Simulation summary

Task: estimate the r²SCAN result for CuAg₂Li₃ (Amm2) ((001) biaxial strain, ε = -2%).
Answer: atomic volume 14.9 Å³/atom

Q: What does MACE-MPA-0 (machine-learned potential) give for Ti3MoCu3 (R3m) (at 3 GPa)?
A: The atomic volume is 14.5 Å³/atom.

Task: estimate the GFN1-xTB (tight binding) result for MgPb3Se2Te2 (R3m).
Answer: atomic volume 26.2 Å³/atom

Task: estimate the r²SCAN result for MoTi₄ (R3̄m).
Answer: atomic volume 16.7 Å³/atom

Task: estimate the r²SCAN result for SnPb₄Se₂Te₃ (Imm2).
Answer: atomic volume 32.3 Å³/atom

Q: What does r²SCAN give for FeRuBa₂O₆ (Fm3̄m) (+1.5% [111] uniaxial strain)?
A: The atomic volume is 13.1 Å³/atom.

Task: estimate the MACE-MPA-0 (machine-learned potential) result for Fe4Sb5O13 (P-1) (remark: not the ground state).
Answer: atomic volume 15.6 Å³/atom

Task: estimate the GGA-PBEsol result for La2Pt8NiPd (P6/mmm) (-1% biaxial strain in the (10-10) plane).
Answer: atomic volume 17.6 Å³/atom

Task: estimate the r²SCAN result for Zn₂BeMnS₄ (I4̄2m).
Answer: atomic volume 18.7 Å³/atom

Q: What does PET-MAD-S 1.6 (machine-learned potential) give for Al₅AgTi₄ (P4/mmm) (+2.4% [001] uniaxial strain)?
A: The atomic volume is 16.2 Å³/atom.

Task: estimate the PET-OMat-S (machine-learned potential) result for Hf2W7 (P-3m1).
Answer: atomic volume 17.0 Å³/atom

In experiments on FeO (R-3m), the volume is 10.05 Å³/atom (10 K, diffraction).
Task: estimate the GGA-PBEsol result for FeO (P6₃/mmc) (remark: doubtful).
Answer: atomic volume 11.1 Å³/atom

Task: estimate the GGA-PBEsol result for Co₃Ru₆Mo (P3m1) ((101̄0) biaxial strain, ε = +1%).
Answer: atomic volume 12.9 Å³/atom

Task: estimate the r²SCAN result for W₄ZrHf (F4̄3m).
Answer: atomic volume 18.3 Å³/atom

Q: What does r²SCAN+D3(BJ) give for CClAs (I4mm)?
A: The atomic volume is 33.6 Å³/atom.

In experiments on AlTi3 (P63/mmc), the volume is 16.72 Å³/atom (300 K, diffraction).
Task: estimate the SCAN+rVV10 result for D019 AlTi₃.
Answer: atomic volume 16.4 Å³/atom